Calculated properties

Bi2 Sb2 Se3 Te3 [C2/m] by PBE+D3(BJ) -> average volume per atom 29.9 Å3/atom
ordered Si0.5Ge2.5N4 [I-4] by GGA-PBEsol -> average volume per atom 11.0 Å3/atom
WCoB [Pnma], (001) surface, 9.8 Å film by GGA-PBEsol -> γ_surf 4.35 J m⁻²
Ge1 Ni1 Pt1 Si1 [Pmn2_1] by PET-OMat-S (machine-learned potential) -> ΔEf -0.46 eV atom⁻¹
orthorhombic tridymite (SiO2) [C222_1] by GGA-PBE -> average volume per atom 15.7 Å3/atom; vs experiment: volume 15.08 Å³/atom (diffraction)
As1 Ga1 In1 P1 [R3m], (11-20) slab, slab thickness = 8.1 Å by GGA-PBEsol -> valence band maximum below the vacuum level 5.12 eV
Se2 Sn1 Zn1 [R3m] by GGA-PBE (remark: doubtful: it includes the strain energy of another functional's geometry) -> ΔEf -0.43 eV atom⁻¹
α-MoO3 by GGA-PBEsol -> mh* (harmonic average over directions) 1.627 m0
Ge5 Si5 Sn2 [Pm] by GGA-PBEsol -> calculated energy gap between occupied and unoccupied states 0.000 eV
FeCoPt2 [P4mm] by GGA-PBEsol -> density of states within about 0.4 eV of the Fermi energy 1.111 states/eV per atom, DOS spin polarization near EF -39.08 %, largest atomic spin magnetic moment 2.767 Bohr magnetons
Be2 I1 P1 [R3m], freestanding sheet, 2 layers thick by LDA (remark: doubtful) -> valence band maximum below the vacuum level 5.37 eV
Al5 In1 N6 [P3m1], Mg-for-Al substitution (Mg(Al)) (site 3 of 5), sublattice concentration 1/20 by GGA-PBEsol -> a 3.180 angstrom, cell parameter along the c axis 15.54 angstrom, average of the 4 shortest interatomic distances from the doping site 2.040 angstrom, volume change per atom 0.867 %